DFT results

| Crystal | Symmetry | Case | Theory | Remark | Highest Γ-point phonon frequency [1/cm] | experimental value |
|---|---|---|---|---|---|---|
| orthorhombic CsRb3Fe2O4 | Amm2 | - | SevenNet-l3i5 (machine-learned potential) | without LO-TO splitting | 614 | - |
| B7P2Bi3Sb2 | R3m | - | PET-MAD-S 1.6 (machine-learned potential) | without LO-TO splitting | 746 | - |
| orthorhombic Ba2PtCu | Amm2 | - | GGA-PBEsol | without LO-TO splitting | 149 | - |
| monoclinic Hg4Se2STe | Pm | lattice fixed to that of Cd4Se2STe | GGA-PBEsol | without LO-TO splitting | 252 | - |
| monoclinic PdAu | C2/m | - | r²SCAN | without LO-TO splitting | 189 | - |
| trigonal Hg3ZnS3Se | P3m1 | lattice fixed to that of Cd3ZnS3Se | r²SCAN | without LO-TO splitting | 325 | - |
| monoclinic Cu2ZrTe3 | C2/m | pressure: 8 GPa | GGA-PBEsol | without LO-TO splitting | 261 | - |
| rhombohedral CdAt2 | R-3m | pressure: 2 GPa | HSE06+D3 | without LO-TO splitting | 128 | - |
| L12 Pd3Sn | Pm-3m | (111) in-plane biaxial strain of +0.75% | GGA-PBEsol | without LO-TO splitting | 204 | - |
| RbScO2 | P63/mmc | - | r²SCAN | without LO-TO splitting | 600 | - |
| tetragonal Cd2SiS4 | I-42m | uniaxial ε_[100] = +3%, ε⊥ = 0 | GGA-PBEsol | without LO-TO splitting | 518 | - |
| tetragonal RbLiMgSe2 | I-4m2 | - | GGA-PBEsol | without LO-TO splitting | 371 | - |
| tetragonal V2Co | I4/mcm | - | BEEF-vdW | without LO-TO splitting | 379 | - |
| cubic LiTaIrGa | F-43m | - | GGA-PBEsol | without LO-TO splitting | 434 | - |
| MgTiF6 | C2/m | - | r2SCAN+D3(BJ)-ATM | without LO-TO splitting | 673 | - |
| tetragonal NiO (nickel monoxide) | P42/mmc | - | r²SCAN | without LO-TO splitting | 704 | NiO (R-3m): highest zone-centre phonon 398.6 cm⁻¹ (295 K, infrared reflectivity) |
| cubic MnFe7 | Fm-3m | - | GGA-PBEsol | doubtful; without LO-TO splitting | 267 | - |
| tetragonal HfPt2Cu | I4/mmm | - | r²SCAN | without LO-TO splitting | 173 | - |
| cubic NbOsBi | F-43m | - | HSE12 | without LO-TO splitting | 188 | - |
| trigonal InGa5As3Sb3 | P3m1 | (0001) in-plane biaxial strain of +1.6% | N12 | without LO-TO splitting | 254 | - |
| Sc2ZrIn | P4/mmm | - | GGA-PBEsol | without LO-TO splitting | 213 | - |
| monoclinic PbMg2ZnSe4 | Pm | lattice fixed to that of PbCd2ZnSe4 | GGA-PBEsol | without LO-TO splitting | 272 | - |
| MoPt2-type VNi2 | - | (010) in-plane biaxial strain of +1.6% | MEAM (force field) | doubtful: it relaxed to a cell whose proportions differ from the given one's by over 8%; without LO-TO splitting | 356 | - |
| Ir5Al4Ge | P4/mmm | -2% uniaxial strain along [110] | GGA-PBEsol | doubtful: the k-mesh, or the interpolation on it, may be too coarse; without LO-TO splitting | 427 | - |